{"formula": "Al2W3", "sg": "C2/m", "xc": "AM05", "atomic volume [Å³/atom]": 15}
{"formula": "HfTi3Si4", "sg": "Pm", "case": "Pm order with 40% unlike pairs", "xc": "DFT (PBEsol)", "atomic volume [Å³/atom]": 15}
{"formula": "Sn2GeSiO8", "sg": "P2/m", "case": "-2% biaxial strain in the (001) plane", "xc": "MACE-MPA-0 (machine-learned potential)", "atomic volume [Å³/atom]": 10}
{"formula": "Cd4Te3Se", "sg": "P-43m", "xc": "DFT (LDA)", "atomic volume [Å³/atom]": 32}
{"formula": "LaLuO2S", "sg": "P3m1", "case": "+1.5% biaxial strain in the (0001) plane", "xc": "DFT (PBE)", "atomic volume [Å³/atom]": 22}
{"formula": "MnFePt6", "sg": "P4/mmm", "xc": "MACE-MPA-0 (machine-learned potential)", "atomic volume [Å³/atom]": 15}
{"formula": "CoPt2Ni", "sg": "Cm", "case": "-0.5% uniaxial strain along [100]", "xc": "EAM (force field)", "atomic volume [Å³/atom]": 13}
{"formula": "chalcopyrite copper gallium diselenide", "case": "+1.5% biaxial strain in the (001) plane", "xc": "PET-OMat-S (machine-learned potential)", "atomic volume [Å³/atom]": 23, "measured": "unstrained CuGaSe2 (I-42d): volume 21.76 Å³/atom (293 K, diffraction)"}
{"formula": "CaPbTi2O6", "sg": "Pmm2", "case": "at 2.5 GPa", "xc": "PET-MAD-S 1.6 (machine-learned potential)", "remark": "doubtful: it relaxed to a cell whose proportions differ from the given one's by over 8%", "atomic volume [Å³/atom]": 12}
{"formula": "Hg3Zn3TeS2Se3", "sg": "P31m", "xc": "DFT (PBE)", "atomic volume [Å³/atom]": 27}
{"formula": "CdHg2Zn3O6", "sg": "Cm", "case": "+1.5% biaxial strain in the (100) plane", "xc": "PET-OMat-S (machine-learned potential)", "atomic volume [Å³/atom]": 15}
{"formula": "L12 AuCu3", "xc": "EAM (force field)", "atomic volume [Å³/atom]": 13, "measured": "volume 13.08 Å³/atom (diffraction)"}
{"formula": "Ag2PbGeTe4", "sg": "Ama2", "case": "-2.4% biaxial strain in the (001) plane", "xc": "DFT (PBEsol)", "atomic volume [Å³/atom]": 29}
{"formula": "PdAuPb4", "sg": "I422", "case": "+1.2% biaxial strain in the (001) plane", "xc": "EAM (force field)", "remark": "doubtful: it relaxed to a cell whose proportions differ from the given one's by over 8%", "atomic volume [Å³/atom]": 26}
{"formula": "CFTS (Cu2FeSnS4)", "sg": "Fmm2", "case": "+1.5% biaxial strain in the (100) plane", "xc": "DFT (LDA)", "atomic volume [Å³/atom]": 19, "measured": "unstrained Cu2FeSnS4 (P-42m): volume 19.84 Å³/atom (diffraction)"}
{"formula": "La2RuAlO6", "sg": "R-3", "xc": "DFT (PBE)", "atomic volume [Å³/atom]": 12}